Simulation summary

Formula, Space group, Case, measured, Functional, Atomic volume [Å3/atom]
Tl2Au4SbBi, No. 69, -, -, PET-MAD-S 1.6 (machine-learned potential), 25
Al5P2As3, I-4m2, at 1.5 GPa, -, r²SCAN, 22
HfAg2, No. 191, -, -, optB86b-vdW, 18
InGa3NAs3, Pm, +3% biaxial strain in the (010) plane, -, SevenNet-0 (machine-learned potential), 22
LiO, No. 12, at a pressure of 3 GPa, LiO (P63/mmc) at ambient pressure: volume = 8.47 Å³/atom (diffraction), SCAN+rVV10, 8
SrSn3Te3Se, No. 38, -, -, MS-PBEl, 33
AsSeCl, No. 156, -, -, r2SCAN+D3(BJ), 24
Sc2Sb, No. 129, -, "volume = 23.09 Å³/atom (293 K, diffraction)", PET-MAD-S 1.6 (machine-learned potential), 23
MoNAs, No. 36, -, -, PBEsol, 12
ordered HfGeSe0.75S0.25, No. 107, -, -, PET-OMat-S (machine-learned potential), 19
ordered CaIn0.5Ga0.5N, No. 99, at a pressure of 3 GPa, -, r2SCAN+SOC, 16
TaCr2, No. 227, biaxially strained by +2.25% in the (111) plane, unstrained TaCr2 (P63/mmc): volume = 14.11 Å³/atom (diffraction), PBEsol, 14
LiAgO, F-43m, -, -, PBEsol, 12
Rb2Na2SeTe, P4mm, -, -, r2SCAN+D3(BJ), 33
TiSe, No. 187, -, TiSe (P63/mmc): volume = 17.06 Å³/atom (diffraction), LAK, 18
V3Ag2, No. 69, -, -, N12, 15